Calculations on Ag₄Ca₇Si₄ (space group Immm, No. 71) with r2SCAN yield an atomic volume of 24.6 A^3/atom.
Calculations on Bi₂YCs₃ (space group Ibam, No. 72) with r²SCAN+rVV10 yield an atomic volume of 51.3 A^3/atom.
Calculations on stumpflite (PtSb) with PBE yield an atomic volume of 21.5 A^3/atom. Experimentally, it has a volume of 20.20 Å³/atom (diffraction).
Calculations on MgZn2F6 (space group P-31m) with r²SCAN+rVV10 yield an atomic volume of 10.9 A^3/atom.
Calculations on Na3ErCl6 (space group Fddd) with r²SCAN+rVV10 yield an atomic volume of 25.4 A^3/atom. Measurements on Na3ErCl6 (P21/c) find a volume of 25.21 Å³/atom (diffraction).
Calculations on Au₉Mg (space group P2/m, No. 10) with r2SCAN yield an atomic volume of 17.5 A^3/atom.
Calculations on pseudowollastonite (calcium metasilicate) (space group C2/c, No. 15) with r2SCAN yield an atomic volume of 13.2 A^3/atom. Experimentally, it has a volume of 13.28 Å³/atom (diffraction).
With vdW-DF3-opt2, we obtain for BiAgSCl₂ (space group Cmcm, No. 63) an atomic volume of 23.8 A^3/atom. Measurements on it find a volume of 24.02 Å³/atom (diffraction).
Calculations on GaAlPSe (space group R3m) with optB86b-vdW yield an atomic volume of 22.7 A^3/atom.
With r²SCAN+rVV10, we obtain for B1 lanthanum nitride an atomic volume of 18.5 A^3/atom. Experimentally, it has a volume of 18.30 Å³/atom (diffraction).
With r2SCAN, we obtain for FeMgLaH₇ (space group R3̄m, No. 166) an atomic volume of 9.3 A^3/atom.
Calculations on Cs2Mo3As3 (space group P-6m2) (no spin) with r²SCAN+rVV10 yield an atomic volume of 27.8 A^3/atom.
Calculations on TaNi2 (space group I4/mmm) with PBE yield an atomic volume of 13.3 A^3/atom. In the lab, it shows a volume of 13.11 Å³/atom (diffraction).
With r2SCAN, we obtain for CdZn3Se4 (space group P-43m) an atomic volume of 24.2 A^3/atom.
Calculations on CuBa₂O₂I (space group Pmmn, No. 59) with r²SCAN+rVV10 yield an atomic volume of 28.9 A^3/atom. In experiments on CuBa2O2I (P21/m), the volume is 28.10 Å³/atom (diffraction).
Calculations on ThAl2 (space group P6/mmm) with PBE yield an atomic volume of 23.4 A^3/atom. As measured, ThAl2 (P6/mmm) has a volume of 23.13 Å³/atom (diffraction).